DFT results

Sc5AlN6 (P31m) / PET-OMat-S (machine-learned potential) / second-order elastic constant C44 124.7 GPa / Voigt-Reuss-Hill Poisson ratio ν_VRH 0.302 / longitudinal sound velocity v_l (polycrystalline) 8.464 km s⁻¹ / v_t (polycrystal) 4.511 km s⁻¹ / Θ_D (elastic) 637.2 K
GaIn2SbAs2 (#156) / PET-MAD-S 1.6 (machine-learned potential) / second-order elastic constant C44 22.68 GPa / Voigt-Reuss-Hill Poisson ratio ν_VRH 0.291 / empirical Vickers hardness estimate 3.809 GPa / longitudinal sound velocity v_l (polycrystalline) 3.936 km s⁻¹ / v_t (polycrystal) 2.137 km s⁻¹ / Θ_D (elastic) 232.1 K
Hf6TaC7 (R-3m) / SevenNet-0 (machine-learned potential) / second-order elastic constant C44 180.0 GPa / Voigt-Reuss-Hill Poisson ratio ν_VRH 0.265 / longitudinal sound velocity v_l (polycrystalline) 5.960 km s⁻¹ / v_t (polycrystal) 3.372 km s⁻¹ / Θ_D (elastic) 482.9 K
AlIn2AsSb2 (#156) / PET-OMat-S (machine-learned potential) / second-order elastic constant C44 19.17 GPa
EuVO2S (P4/mmm) / MACE-MPA-0 (machine-learned potential) / second-order elastic constant C44 23.40 GPa / Voigt-Reuss-Hill Poisson ratio ν_VRH 0.303 / longitudinal sound velocity v_l (polycrystalline) 5.615 km s⁻¹ / v_t (polycrystal) 2.985 km s⁻¹ / Θ_D (elastic) 397.6 K
face-centered cubic indium / DFT (PBE) / second-order elastic constant C44 8.15 GPa
Mg3SeTe2 (#119) / MACE-MPA-0 (machine-learned potential) / second-order elastic constant C44 18.70 GPa / Voigt-Reuss-Hill Poisson ratio ν_VRH 0.344 / longitudinal sound velocity v_l (polycrystalline) 4.060 km s⁻¹ / v_t (polycrystal) 1.979 km s⁻¹ / Θ_D (elastic) 209.2 K
matlockite (PbFCl) / SevenNet-l3i5 (machine-learned potential) / second-order elastic constant C44 13.74 GPa / Voigt-Reuss-Hill Poisson ratio ν_VRH 0.333 / longitudinal sound velocity v_l (polycrystalline) 2.961 km s⁻¹ / v_t (polycrystal) 1.481 km s⁻¹ / Θ_D (elastic) 178.9 K
Sn2GaAgO6 (#146) / SevenNet-0 (machine-learned potential) / second-order elastic constant C44 32.78 GPa / Voigt-Reuss-Hill Poisson ratio ν_VRH 0.349 / longitudinal sound velocity v_l (polycrystalline) 5.402 km s⁻¹ / v_t (polycrystal) 2.604 km s⁻¹ / Θ_D (elastic) 377.3 K
yttrium monosulfide (YS) (#225), with the lattice vectors of LaS / DFT (PBEsol) / second-order elastic constant C44 17.77 GPa / Voigt-Reuss-Hill Poisson ratio ν_VRH 0.235 / longitudinal sound velocity v_l (polycrystalline) 4.234 km s⁻¹ / v_t (polycrystal) 2.492 km s⁻¹ / Θ_D (elastic) 283.1 K [measured: YS (Fm-3m): transverse speed of sound 3.18 km/s (from the elastic constants, on a single crystal); unstrained YS (Fm-3m): C44 30 GPa, Debye temperature 358 K (single crystal, calorimetric, low-temperature specific heat); unstrained YS (NaCl type, Fm-3m): Poisson's ratio 0.284 (polycrystal), longitudinal speed of sound 5794 m/s (polycrystal)]
ordered AlP0.2As0.8 (#160) / PET-MAD-S 1.6 (machine-learned potential) / second-order elastic constant C44 36.07 GPa
Nb4C3Ge (#194) / PET-OMat-S (machine-learned potential) / second-order elastic constant C44 161.8 GPa / Voigt-Reuss-Hill Poisson ratio ν_VRH 0.256 / longitudinal sound velocity v_l (polycrystalline) 7.357 km s⁻¹ / v_t (polycrystal) 4.214 km s⁻¹ / Θ_D (elastic) 593.0 K
B2 PdAl (Pm-3m) / DFT (r2SCAN) / second-order elastic constant C44 92.33 GPa / melting point 1787 K / Voigt-Reuss-Hill Poisson ratio ν_VRH 0.346 / longitudinal sound velocity v_l (polycrystalline) 5.681 km s⁻¹ / v_t (polycrystal) 2.753 km s⁻¹ / Θ_D (elastic) 380.2 K [measured: melting point 1918 K]
Sn2Ge3C7 (#156) / SevenNet-0 (machine-learned potential) (remark: doubtful: it relaxed to a cell whose proportions differ from the given one's by over 8%) / second-order elastic constant C44 12.84 GPa / Voigt-Reuss-Hill Poisson ratio ν_VRH 0.338 / longitudinal sound velocity v_l (polycrystalline) 4.471 km s⁻¹ / v_t (polycrystal) 2.212 km s⁻¹ / Θ_D (elastic) 318.2 K
Ag2PtF6 (P-3m1) / PET-MAD-S 1.6+D3(BJ) (machine-learned potential) (remark: doubtful: the cell is unstable against strain in DFT) / second-order elastic constant C44 9.31 GPa / Voigt-Reuss-Hill Poisson ratio ν_VRH 0.391 / longitudinal sound velocity v_l (polycrystalline) 3.342 km s⁻¹ / v_t (polycrystal) 1.416 km s⁻¹ / Θ_D (elastic) 204.8 K
Zn4SSe2Te (#156) / PET-OMAD-S (machine-learned potential) / second-order elastic constant C44 21.72 GPa / Voigt-Reuss-Hill Poisson ratio ν_VRH 0.309 / longitudinal sound velocity v_l (polycrystalline) 4.262 km s⁻¹ / v_t (polycrystal) 2.241 km s⁻¹ / Θ_D (elastic) 262.6 K